Calculated properties

r2SCAN+U gives MgCrP$_2$O$_7$ (P2, #3) a ΔE$_f$ of -2.49 eV atom⁻¹.
r2SCAN+rVV10 gives Be$_2$SiF$_8$ (P$\bar{3}$m1, #164) a ΔE$_f$ of -3.27 eV atom⁻¹.
r2SCAN+rVV10 gives Rb$_2$PuCl$_5$ (Pnma, #62) a ΔE$_f$ of -2.47 eV atom⁻¹.
GGA-PBE gives Heusler Co$_2$VSn a ΔE$_f$ of -0.07 eV atom⁻¹.
r²SCAN gives Mn$_2$TaSn (Fm$\bar{3}$m, #225) a ΔE$_f$ of -0.05 eV atom⁻¹.
r2SCAN+U gives SrNiO2 (Cmcm) (no spin) a ΔE$_f$ of -2.01 eV atom⁻¹.
GGA-PBE predicts that ZrTi4C5 (I4/m) has a ΔE$_f$ of -0.78 eV atom⁻¹.
r²SCAN gives PbMn$_7$O$_{12}$ (Im$\bar{3}$, #204) a ΔE$_f$ of -1.99 eV atom⁻¹.
r²SCAN gives RbPaS3 (Cmcm) a ΔE$_f$ of -1.81 eV atom⁻¹.
In experiments on LiBO2 (P21/c), the formation enthalpy is -1019.2 kJ/mol, or -2.6409 eV/atom (298.15 K). r2SCAN+rVV10 predicts that LiBO$_2$ (lithium metaborate) (Pnma, #62) has a ΔE$_f$ of -2.50 eV atom⁻¹.
r2SCAN+D4 predicts that Pt$_2$SeBr$_2$ (I$\bar{4}$m2, #119) has a ΔE$_f$ of -0.35 eV atom⁻¹.
r2SCAN+U gives Co$_3$O$_2$(BO$_3$) (P2/m, #10) a ΔE$_f$ of -1.65 eV atom⁻¹.
r²SCAN predicts that Y2PdSi3 (P6/mmm) has a ΔE$_f$ of -0.96 eV atom⁻¹.
Measurements on Ag3AsSe3 (R3c) find a formation enthalpy of -102 kJ/mol, or -0.151 eV per atom (at 298 K, by electromotive force measurements). r2SCAN+rVV10 predicts that Ag$_3$AsSe$_3$ (R3c, #161) has a ΔE$_f$ of -0.12 eV atom⁻¹.
r2SCAN+D4 predicts that AsBr3Cl14 (R3) has a ΔE$_f$ of -0.29 eV atom⁻¹.
r²SCAN predicts that NaLaNb4O12 (I4/mmm) has a ΔE$_f$ of -3.00 eV atom⁻¹.
r2SCAN+U gives Lu$_2$Cr$_2$O$_7$ (P4$_1$2$_1$2, #92) a ΔE$_f$ of -2.87 eV atom⁻¹.
r²SCAN predicts that Ti$_2$FeCo$_2$Sb$_2$ (P$\bar{4}$m2, #115) has a ΔE$_f$ of -0.36 eV atom⁻¹.
r²SCAN predicts that Zr$_5$GaSn$_3$ (P6$_3$/mcm, #193) has a ΔE$_f$ of -0.72 eV atom⁻¹.
r2SCAN+rVV10 predicts that Pb2HgCl6 (P-62m) has a ΔE$_f$ of -1.19 eV atom⁻¹.
r2SCAN+rVV10 gives Rb3AuTe (Cmcm) a ΔE$_f$ of -0.73 eV atom⁻¹.
GGA-PBE predicts that Pt$_4$CuAl$_3$ (Pbam, #55) has a ΔE$_f$ of -0.80 eV atom⁻¹.
GGA-PBE gives Mg3Ag4Sn (Im-3m) a ΔE$_f$ of -0.17 eV atom⁻¹.
r2SCAN+U predicts that MgMnFeF$_6$ (P4$_2$nm, #102) has a ΔE$_f$ of -3.11 eV atom⁻¹.
GGA-PBE gives Ga$_2$Zr$_3$N$_4$ (R$\bar{3}$m, #166) a ΔE$_f$ of -1.13 eV atom⁻¹.
r²SCAN gives LiMgAlF$_6$ (P$\bar{3}$1c, #163) a ΔE$_f$ of -3.72 eV atom⁻¹.
In the lab, Mn2B (tetragonal, I4/mcm) shows a formation enthalpy of -91.6 kJ/mol (298 K). r²SCAN predicts that Mn2B (Pnma) has a ΔE$_f$ of -0.20 eV atom⁻¹.
r2SCAN+U predicts that Fe$_2$MoO$_6$ (P4$_2$/mnm, #136) has a ΔE$_f$ of -1.75 eV atom⁻¹.
r2SCAN+rVV10 predicts that Ca$_3$GaAs$_3$ (Pnma, #62) has a ΔE$_f$ of -1.21 eV atom⁻¹.
In the lab, HfSiO4 (I41/amd) shows a formation enthalpy of -2050 kJ/mol (powder, 298 K, drop solution calorimetry). HSE gives hafnon (hafnium silicate) a ΔE$_f$ of -3.31 eV atom⁻¹.
GGA-PBE gives BaMnO2 (P3121) a ΔE$_f$ of -2.05 eV atom⁻¹.
r2SCAN+rVV10 predicts that PbMn$_2$O$_3$(CO$_3$) (P$\bar{1}$, #2) has a ΔE$_f$ of -1.76 eV atom⁻¹.